{"formula": "ordered PbTe0.5S0.5", "sg": "R-3m", "xc": "HSE06 hybrid DFT", "calculated energy gap [eV]": 1.0}
{"formula": "LiTiON", "sg": "P-3m1", "xc": "r2SCAN+rVV10", "density ρ [g/cm3]": 3.49, "energy of cohesion [eV per atom]": 5.52}
{"formula": "Hg2AsCl2", "sg": "C2/m", "xc": "r2SCAN meta-GGA", "volume [Å³ per atom]": 26, "experimental value": "volume = 25.18 Å³/atom (diffraction)"}
{"formula": "4H-SiC:Al ([Al] = 10^20 cm⁻³, growth temperature 2200 °C, anion share 1)", "xc": "VASP (PBEsol)", "log₁₀ of the hole density in cm⁻³": 19.40, "thermal ionisation energy of the acceptor [eV]": 0.160, "decimal logarithm of the solubility in atoms per cubic centimetre": 20.70, "chemical-potential supersaturation [eV]": -0.695}
{"formula": "GaN: GaN with 1 C, 1 Mg and 1 H added, and 1 Ga and 2 N removed, structure 165dd4", "xc": "Our DFT code (PBEsol)", "relative energy (starting structure = 0) [eV]": -0.33}
{"formula": "Ba3Nb8O13", "sg": "Cmmm", "case": "(010) slab", "xc": "r2SCAN+rVV10", "surface energy [J/m2]": 1.4}
{"formula": "YBi2O4Br", "sg": "P4/mmm", "xc": "r2SCAN meta-GGA", "density ρ [g/cm3]": 7.74, "energy above the lowest-energy combination of other phases [meV/atom]": -72, "energy of cohesion [eV per atom]": 4.83}
{"formula": "K3YV2O8", "sg": "P-3m1", "xc": "r2SCAN meta-GGA", "heat of formation [eV per atom]": -2.8}
{"formula": "CuI with 10^16 zinc dopant atoms per cubic centimetre, synthesized at 225 °C with the anion share set to 0.7", "xc": "VASP (PBEsol with hybrid band edges)", "log₁₀ of the hole density in cm⁻³": 18.65, "thermal ionisation energy of the acceptor [eV]": 0.150}
{"formula": "Ca3Ir4Ge4", "sg": "I-43m", "case": "(321) slab", "xc": "r2SCAN+rVV10", "surface energy [J/m2]": 1.6}
{"formula": "Si: the Si(001) surface with 3 N and 2 O added, structure ee2a27", "xc": "Our DFT code (PBEsol)", "relative energy (starting structure = 0) [eV]": 1.05}
{"formula": "CuBe2AlTe4", "sg": "I-42m", "case": "(110) slab", "xc": "HSE06, with the vacuum from r2SCAN+rVV10", "ionization potential from the HSE06 hybrid functional [eV]": 5.41, "HSE06 electron affinity of the most stable surface [eV]": 3.15}
{"formula": "Rh4P3Te5", "sg": "R3", "xc": "r2SCAN meta-GGA", "magnetic moment [μB per atom]": 0.0}
{"formula": "YBiCl6", "sg": "Fdd2", "xc": "HSE06 hybrid DFT", "calculated energy gap [eV]": 5.1}
{"formula": "Be2SiO4", "sg": "P21/c", "xc": "r2SCAN meta-GGA", "volume [Å³ per atom]": 9, "experimental value": "Be2SiO4 (R-3): volume = 8.82 Å³/atom (diffraction)"}
{"formula": "Mo2MnB4", "sg": "Immm", "case": "spin-unpolarized", "xc": "r2SCAN meta-GGA", "volume [Å³ per atom]": 9}
{"formula": "ordered NaSr0.5Ca0.5As", "sg": "P4/nmm", "xc": "HSE06 hybrid DFT", "calculated energy gap [eV]": 1.4}
{"formula": "Ge in strained Al35Ga12B1N48 (ε = −2%)", "xc": "HSE (32% exact exchange)", "excess energy over the unstrained binary constituents [meV per cation]": 85}
{"formula": "GaP doped with Zn to 1×10¹³ cm⁻³ at a strain of +0.6%", "xc": "effective-mass theory with HSE06 parameters and dopant level", "binding energy E_b [meV]": 50.3, "square root of the mean-square radius [nm]": 2.25}
{"formula": "La2ZnTiO6", "sg": "Fm-3m", "xc": "HSE06 hybrid DFT", "calculated energy gap [eV]": 4.0, "experimental value": "La2ZnTiO6 (P21/c): band gap = 3.9 eV (powder, diffuse reflectance)"}
{"formula": "HeAl8", "sg": "Fm-3m", "case": "spin-unpolarized", "xc": "r2SCAN meta-GGA", "density ρ [g/cm3]": 2.61, "energy of cohesion [eV per atom]": 2.78, "Fermi-level density of states [per eV per atom]": 0.321}
{"formula": "AgMgF4", "sg": "P2/m", "xc": "r2SCAN meta-GGA", "heat of formation [eV per atom]": -2.5}
{"formula": "NaTaMoO6", "sg": "Ima2", "xc": "r2SCAN+U", "volume [Å³ per atom]": 16}
{"formula": "CdCl2", "sg": "C2/m", "case": "(20-1) slab, against: Si", "xc": "HSE06, with the vacuum from r2SCAN+rVV10", "ionization potential from the HSE06 hybrid functional [eV]": 8.73, "depth of the HSE06 conduction band minimum below the vacuum level [eV]": 4.32}
{"formula": "BaAuP", "sg": "Cmcm", "xc": "r2SCAN+rVV10", "density ρ [g/cm3]": 7.42, "energy above the lowest-energy combination of other phases [meV/atom]": 49, "energy of cohesion [eV per atom]": 4.19}
{"formula": "D022 HfGa3", "sg": "I4/mmm", "xc": "r2SCAN meta-GGA", "density ρ [g/cm3]": 9.59, "energy above the lowest-energy combination of other phases [meV/atom]": -37, "energy of cohesion [eV per atom]": 4.13, "Fermi-level density of states [per eV per atom]": 0.24}
{"formula": "Ni2Ga2Ge", "sg": "P-3m1", "xc": "r2SCAN meta-GGA", "heat of formation [eV per atom]": -0.3}
{"formula": "CaCu5-type ThIr5", "case": "(10-10) slab", "xc": "DFT (PBE)", "surface energy [J/m2]": 1.9}
{"formula": "BaLa2MgO5", "sg": "I4/mcm", "case": "compare: mixture", "xc": "RPBE against the same mixture", "RPBE energy relative to the mixture of competing phases [meV/atom]": 51}
{"formula": "LaPdGe", "sg": "Pnma", "case": "(301) slab", "xc": "r2SCAN meta-GGA", "surface energy [J/m2]": 0.9}
{"formula": "Na3ScV2O8", "sg": "P-3m1", "xc": "r2SCAN meta-GGA", "volume [Å³ per atom]": 13}
{"formula": "YOBr", "sg": "P4/nmm", "xc": "DD-r2SCANH with spin-orbit coupling", "DD-r²SCANH direct–fundamental gap difference E_g,dir − E_g [eV]": 0.00}